We ran r2SCAN on AgSi2As3 (Cc, monoclinic) and found that its theoretical band-gap energy is 0.19 eV.

We ran r2SCAN on NiFe3BaP12 (R-3, rhombohedral) and found that its volume is 14.3 Å³ per atom.

We ran HSE06 on MgAl2SiN4 (I-42m) and found that its theoretical min. direct gap is 4.69 eV, its D_calc is 3.22 g/cm^3 and its energy relative to competing phases is 44 meV/atom.

When the (102) surface of TiNbRu2 (P4/mmm) is calculated with PBEsol, the surface energy γ is 2.43 J/m2.

We ran r2SCAN+rVV10 on Al2NaKSb8 (Pmn21, orthorhombic) (temperature: 300) and found that its c-axis phonon thermal conductivity κ_ph at T = 300 K (Boltzmann transport equation, r²SCAN meta-GGA) is 0.47 W/(m K).

When Ti4N3 (Cmmm, orthorhombic) is calculated with r2SCAN, the electron-phonon resistivity at 300 K is 29.8 μΩ·cm.

When Na4TeO5 (I4/m, tetragonal) is calculated with r2SCAN, the D_calc is 3.97 g/cm^3 and the E_coh per atom is 3.71 eV atom⁻¹.

When MoSc8B12O3 (P-3m1, trigonal) (spin-orbit: if heavy) is calculated with r2SCAN, the electrical resistivity of a square nanowire 8 nm wide at 300 K (r2SCAN, with any SOC correction) is 52.5 μΩ·cm.

We ran r2SCAN on AlAsO4 (P3221, trigonal) and found that its frequency of the highest optical mode at q = 0 neglecting LO–TO splitting is 1028 cm-1, its position of the strongest Raman peak between 120 and 400 cm⁻¹ is 224 cm-1, its differential Raman cross-section per unit volume of the most intense peak between 120 and 400 cm⁻¹ is 27.4 10⁻⁹ per cm and steradian, its area of the most intense Raman band in the 120–400 cm⁻¹ range as a percentage of the full-spectrum area is 11 % and its total Raman scattering efficiency in the 120–400 cm⁻¹ range (excluding LO modes) is 78.8 10⁻⁹ per cm and steradian.

We ran r2SCAN on CuKGeS3 (C2/c, monoclinic) and found that its shear elastic modulus is 17 GPa and its Young's modulus E is 43 GPa.

When Sc3O4 (Fd-3m, cubic) is calculated with r2SCAN, for the best-conducting or the mean polarisation, the energy of the first plasmon for the polarisation of highest conductivity or averaged over polarisations is 1.96 eV.

We ran r2SCAN on BeScSi (P63/mmc, hexagonal) (spin-orbit: if heavy) and found that its electrical resistivity of a square nanowire 8 nm wide at 300 K (r2SCAN, with any SOC correction) is 25.6 μΩ·cm.

We ran r2SCAN on NiMg4Ge (Cmce, orthorhombic) and found that its D_calc is 3.34 g/cm^3, its energy relative to competing phases is 25 meV/atom, its E_coh per atom is 2.77 eV atom⁻¹ and its total DOS at the Fermi energy is 0.22 per eV per atom.

When Co2CaO4 (P-6, hexagonal) (non-spin-polarized) is calculated with r2SCAN, the formation energy per atom is -1.84 eV atom⁻¹.

We ran r2SCAN on the (110) face of Al3Ni2Ge (Pn-3m, cubic) (non-spin-polarized) and found that its surface energy γ is 1.60 J/m2.

We ran r2SCAN+rVV10 with the gap of HSE06, with independent particles on ThPt2Se4 (Cc, monoclinic) and found that its extinction coefficient κ of the film at a wavelength of 248 nm is 1.77 and its 248 nm refractive index (RI) of the film is 2.42.

We ran r2SCAN+rVV10 on Cd3Au2 (P-3m1, trigonal) and found that its magnetic moment per atom is 0.00 μB per atom.

When Lu2Pb6O9 (Cccm, orthorhombic) is calculated with r2SCAN, the shear elastic modulus is 16 GPa and the Young's modulus E is 41 GPa.

We ran r2SCAN on ReNbTe (F-43m, cubic) and found that its shear elastic modulus is 68 GPa and its Young's modulus E is 183 GPa.

When CuO (P-1, triclinic) is calculated with r2SCAN+U, the formation energy per atom is -0.78 eV atom⁻¹. Measurements on CuO (tenorite, C2/c) find a formation enthalpy of -157.3 kJ/mol (298 K).

When VOCl (I4/m, tetragonal) is calculated with r2SCAN+U, the formation energy per atom is -2.04 eV atom⁻¹. As measured, VOCl (Pmmn) has a formation enthalpy of -607 kJ/mol (298.15 K).

When Al2CdSiP4 (I-42m, tetragonal) is calculated with r2SCAN, the D_calc is 3.17 g/cm^3, the energy relative to competing phases is 2 meV/atom and the E_coh per atom is 3.82 eV atom⁻¹.

We ran r2SCAN on KNa4C2N7 (C2/m, monoclinic) (remark: without LO-TO splitting) and found that its highest optical phonon frequency at Γ is 2164 cm-1.

When kyanite (Al2SiO5) (P-1) (temperature: 300) is calculated with r2SCAN, the c-axis phonon thermal conductivity κ_ph at T = 300 K (Boltzmann transport equation, r²SCAN meta-GGA) is 24.41 W/(m K). As measured, it has a thermal conductivity of 12.3 W/(m K) (polycrystal, 308 K, steady-state).